Task: estimate the PBEsol result for Au1 Pd2 Rh1 Sc4 (space group R-3m, rhombohedral).
Answer: volume per atom 17.5 Å³/atom

Q: What does r2SCAN give for Ta5Ru6Cu (space group Immm)?
A: The volume per atom is 15.2 Å³/atom.

Q: What does PBEsol give for Y2C (space group P-3m1)?
A: The volume per atom is 22.5 Å³/atom.
Experiment gives Y2C (R-3m) a volume of 22.71 Å³/atom (diffraction).

Task: estimate the PET-OMat-S (machine-learned potential) result for Au1 Pt1 (space group P4/nmm, tetragonal).
Answer: volume per atom 16.7 Å³/atom

Q: What does optB86b-vdW give for Br1 Sb1 Se1 (space group P3m1, trigonal)?
A: The volume per atom is 29.7 Å³/atom.

Q: What does mBEEF give for As4 Be1 Mg1 Pb1 Sn1 (space group I-4, tetragonal)?
A: The volume per atom is 25.4 Å³/atom.

Task: estimate the PET-OMAD-S+D3(BJ) (machine-learned potential) result for Re2STe3 (space group P-1).
Answer: volume per atom 21.6 Å³/atom

Q: What does r2SCAN give for CdZn4S2Te3 (space group R3m)?
A: The volume per atom is 26.1 Å³/atom.

Task: estimate the PBEsol result for NiV2Se4 (space group C2/m).
Answer: volume per atom 16.4 Å³/atom
When it is measured, the volume is 17.41 Å³/atom (diffraction).

Task: estimate the PBEsol result for IrPdSi2 (space group Pmc21).
Answer: volume per atom 14.3 Å³/atom

Q: What does r2SCAN give for WMo2AlN4 (space group P3m1)?
A: The volume per atom is 11.4 Å³/atom.

Task: estimate the MACE-MPA-0+D3(BJ) (machine-learned potential) result for ordered Mg0.4Zn0.6S0.8Te0.2 (space group R3m, rhombohedral).
Answer: volume per atom 22.3 Å³/atom

Q: What does r2SCAN give for Cd2 K2 Rb1 S8 Si2 Tl1 (space group P222, orthorhombic)?
A: The volume per atom is 24.9 Å³/atom.

Q: What does r2SCAN give for Ti5Co3Al2 (space group P4/mmm)?
A: The volume per atom is 14.5 Å³/atom.

Q: What does r2SCAN+SOC give for In2 La6 Pd1 (space group P-62m, hexagonal)?
A: The volume per atom is 31.9 Å³/atom.

Task: estimate the r2SCAN result for Co3 Mn1 Pt3 Re2 V3 (space group P-1, triclinic) (remark: doubtful).
Answer: volume per atom 13.4 Å³/atom

Q: What does MACE-MPA-0 (machine-learned potential) give for ordered CdAl0.5In1.5O4 (space group R-3m, rhombohedral)?
A: The volume per atom is 13.5 Å³/atom.

Q: What does Stillinger-Weber (force field) give for CdTe (space group Pmmn)?
A: The volume per atom is 39.8 Å³/atom.
Experimentally, CdTe (F-43m) has a volume of 34.01 Å³/atom (diffraction).

Q: What does SevenNet-0 (machine-learned potential) give for Sc10CoNi (space group P-1)?
A: The volume per atom is 21.6 Å³/atom.

Q: What does PBEsol give for In1 Rh1 Zr1 (space group Amm2, orthorhombic)?
A: The volume per atom is 18.2 Å³/atom.

Task: estimate the MACE-MPA-0 (machine-learned potential) result for Mg4 Ni1 Pt1 S8 (space group C2/m, monoclinic).
Answer: volume per atom 20.2 Å³/atom

Task: estimate the r2SCAN result for Au3 Ni16 Pd1 V4 (space group P-43m, cubic).
Answer: volume per atom 11.8 Å³/atom

Q: What does r2SCAN give for Bi1 K1 Se1 Te1 (space group R3m, rhombohedral)?
A: The volume per atom is 33.8 Å³/atom.

Task: estimate the PBEsol result for C1 Cr1 Mo1 (space group P3m1, trigonal).
Answer: volume per atom 10.9 Å³/atom